DFT results

| Formula | Space group | Functional | Average volume per atom [Å³/atom] | observed |
|---|---|---|---|---|
| SrZn5Ga7 | Imm2 | r2SCAN meta-GGA | 17.6 | - |
| K6InTe4Cl | P63mc | r²SCAN+rVV10 | 36.5 | volume 36.84 Å³/atom (298 K, diffraction) |
| Ti5W | P-62m | r2SCAN meta-GGA | 17.0 | - |
| Rb2NpO2Cl4 | C2/m | r²SCAN+U | 26.8 | - |
| Fe3NiP8 | P2/m | r2SCAN meta-GGA | 12.9 | - |
| CuCdCl4 | C2/c | r²SCAN+U+rVV10 | 22.7 | - |
| V3Rh2Pt | Imma | r2SCAN meta-GGA | 13.7 | - |
| V7Ni6 | R-3m | r2SCAN meta-GGA | 12.1 | - |
| TaPd6Sn | P4/mmm | r2SCAN meta-GGA | 15.6 | - |
| TiCuGa | Cmcm | r2SCAN meta-GGA | 14.1 | - |
| Ca2AuSb | Fm-3m | r²SCAN+rVV10 | 25.8 | - |
| SmCu2O4 | C2/c | r2SCAN meta-GGA | 11.3 | - |